## AuCu2Bi3 (P-3m1)
PET-OMat-S (machine-learned potential) results
remark: without LO-TO splitting
highest zone-center phonon: 195 cm-1

## Pb2 S3 Sn1 (No. 71), +4.5% biaxial (001) strain at constant perpendicular cell length
PET-MAD-S 1.6 (machine-learned potential) results
remark: without LO-TO splitting
highest zone-center phonon: 189 cm-1

## hexagonal-diamond Ge (P63/mmc), +2.4% uniaxial strain along [11-20]
Tersoff (force field) results
remark: without LO-TO splitting
highest zone-center phonon: 328 cm-1
experimental value: unstrained Ge (4-layer polytype, P63/mmc): highest zone-centre phonon = 299 cm⁻¹ (powder, Raman)

## In3 O6 Sc1 (No. 8)
DFT-PBEsol results
remark: without LO-TO splitting
highest zone-center phonon: 637 cm-1

## Al3P2As (P3m1)
DFT-r2SCAN results
remark: without LO-TO splitting
highest zone-center phonon: 443 cm-1

## rutile GeO₂
DFT (LDA) results
remark: without LO-TO splitting
highest zone-center phonon: 841 cm-1
experimental value: highest zone-centre phonon = 873 cm⁻¹ (rutile-type, 300 K, micro-Raman spectroscopy)

## Sb2 Se1 Te2, ultrathin sheet
SevenNet-l3i5 (machine-learned potential) results
remark: without LO-TO splitting
highest zone-center phonon: 174 cm-1

## As1 Fe1 I1 (No. 31)
SevenNet-0 (machine-learned potential) results
remark: without LO-TO splitting
highest zone-center phonon: 277 cm-1

## B2 TaMo, (111) in-plane biaxial strain of +1%
vdW-DF-cx results
remark: without LO-TO splitting
highest zone-center phonon: 231 cm-1

## Ba2 Br2 O1 (No. 72), using the Ba₂OI₂ cell parameters
MACE-MPA-0 (machine-learned potential) results
remark: without LO-TO splitting
highest zone-center phonon: 373 cm-1

## willemite-II Si₃N₄, [111] axis strained uniaxially by +1%
GFN1-xTB (tight binding) results
remark: without LO-TO splitting
highest zone-center phonon: 747 cm-1
experimental value: unstrained Si3N4 (P63/m): highest zone-centre phonon = 1047 cm⁻¹ (Raman)

## Bi2 O2 Se1 (No. 139), (110) in-plane biaxial strain of +3.6%
PET-OMAD-S (machine-learned potential) results
remark: without LO-TO splitting
highest zone-center phonon: 435 cm-1